Formula & Symmetry & System & Method & Remark & Result & observed \\
\hline
Cu4Cd2SnSiS2Se6 & Cm & +3% uniaxial strain along [001] & rev-vdW-DF2 & doubtful: the gap is so narrow that the bands may be crossed or inverted & calculated band gap Eg 0.1 eV & - \\
CdZn2Bi2 & No. 164 & - & PET-OMAD-S (machine-learned potential) & - & bulk modulus B 48 GPa & - \\
Mg2PAs3 & Cmc21 & - & hybrid DFT (HSE06) & - & cell volume per atom 24 A^3/atom & - \\
ZrHfO4 & R-3m & - & r2SCANh & - & calculated band gap Eg 4.9 eV & - \\
skippenite (Bi2Se2Te) & No. 166 & +3.6% uniaxial strain along [0001] & GFN1-xTB (tight binding) & - & cell volume per atom 28 A^3/atom & unstrained Bi2Se2Te (R-3m): volume 29.43 Å³/atom (diffraction) \\
UOS & No. 129 & - & PBEsol+SOC & doubtful & average DOS within approximately ±0.2 eV of the Fermi level 1.847 states/eV per atom & - \\
SiI4 & I-43m & - & HSE06+D3 & - & mass per unit volume 3.249 g/cc; average distance from each atom to its closest neighbor 2.431 Å; I-site bond distance averaged over the first neighbor shell 2.431 Å & SiI4 (cubic, Pa-3): density 4.198 g/cm³ (194 K) \\
C3I3Sb3 & No. 167 & at 3 GPa & DFT (LDA) & - & electron effective mass 0.42 m₀ & - \\
Mn3WO6 & No. 148 & -0.5% uniaxial strain along [11-20] & hybrid DFT (HSE06) & not the ground state & calculated band gap Eg 2.4 eV & - \\
Mn2IrO4 & No. 10 & - & hybrid DFT (HSE06) & - & calculated band gap Eg 1.8 eV & - \\
Cd3Mg2Te5 & No. 160 & - & LAK & - & electron effective mass 0.14 m₀ & - \\
Y4CuO7 & No. 12 & - & hybrid DFT (HSE06) & - & calculated band gap Eg 0.0 eV & - \\
Co8Ag & No. 139 & - & DFT (PBEsol) & - & formation energy 0.2 eV atom⁻¹ & - \\
Y2TaNbO8 & No. 3 & - & OFR2 & - & strong optical absorption onset E_onset at 10 μm⁻¹ 4.345 eV; reflectance (589 nm) 16.14 %; optical constant n at 589 nm 2.343; k at 589 nm 0.000; optical constant n at 193 nm 2.470; k at 193 nm 0.982 & - \\
MgHg3S4 & No. 160 & +3% biaxial strain in the (11-20) plane & DFT (LDA) & - & cell volume per atom 25 A^3/atom & - \\
TaCoAl5 & No. 123 & - & PET-OMat-S (machine-learned potential) & - & formation energy -0.3 eV atom⁻¹ & - \\
CH7B3O & No. 2 & - & r2SCAN+D3(BJ) & - & formation energy -0.1 eV atom⁻¹ & - \\
4H-GeC & P63mc & -1.5% uniaxial strain along [0001] & LMBJ & - & electron effective mass 0.38 m₀ & - \\
C14H16Cu2N8S4 & No. 2 & - & HLE16 & - & maximum atom-resolved spin moment 0.329 μ_B & - \\
MgSnSi2O6 & No. 148 & R3 order with 25% unlike pairs & r2SCAN+rVV10 & - & mass per unit volume 4.460 g/cc; average distance from each atom to its closest neighbor 1.825 Å; a-axis lattice constant 4.708 Å; lattice constant c 34.35 Å & - \\
CsKO8BrCl & R3m & - & DFT (PBEsol) & - & strong optical absorption onset E_onset at 10 μm⁻¹ 4.906 eV; reflectance (589 nm) 7.282 %; optical constant n at 589 nm 1.739; k at 589 nm 0.000; optical constant n at 193 nm 2.160; k at 193 nm 0.098 & - \\
BaTi2SnO6 & No. 123 & - & DFT (PBEsol) & doubtful & orientationally averaged effective hole mass (harmonic average) 0.824 m₀ & - \\
MnPd2PtNi4 & No. 123 & - & hybrid DFT (HSE06) & - & polycrystalline shear wave velocity 2.498 km/s; Debye temperature derived from elastic moduli 348.1 K & - \\
Ni2Se & Cmcm & - & r2SCAN+rVV10 & - & longest Ni–neighbour distance in the first coordination sphere 2.513 Å & - \\
TaSnSe4 & No. 164 & - & DFT (LDA) & doubtful: it includes the strain energy of another functional's geometry & formation energy -0.5 eV atom⁻¹ & - \\
C8H4Cl2N2 & No. 15 & at 1 GPa & r2SCAN+D3(BJ)-ATM & - & cell volume per atom 11 A^3/atom & C8H4Cl2N2 (C2/c) at ambient pressure: volume 12.25 Å³/atom (120 K, diffraction) \\
PbVS3 & No. 36 & - & OFR2 & doubtful: the gap is so narrow that the bands may be inverted & orientationally averaged effective hole mass (harmonic average) 2.795 m₀ & - \\
HfCo3Si4 & No. 6 & - & PET-OMat-S (machine-learned potential) & doubtful: it relaxed to a cell whose proportions differ from the given one's by over 8% & lowest zone-center optical phonon frequency (negative if imaginary) 95.93 cm-1 & - \\
Hf2VSe4Te2 & No. 12 & at 1.5 GPa & r2SCAN+D3(BJ) & - & longest Se–neighbour distance in the first coordination sphere 2.592 Å; dilatation ΔV/V -4.290 % & - \\
Co6Fe3Al2In & No. 71 & - & SevenNet-0 (machine-learned potential) & - & cell volume per atom 12 A^3/atom & - \\
Cs2GeClBr3 & No. 71 & -3% biaxial strain in the (001) plane & DFT (r2SCAN) & - & calculated band gap Eg 1.3 eV & - \\
Ti3Nb3Ge4 & Amm2 & - & BEEF-vdW & - & average DOS within approximately ±0.2 eV of the Fermi level 0.424 states/eV per atom & - \\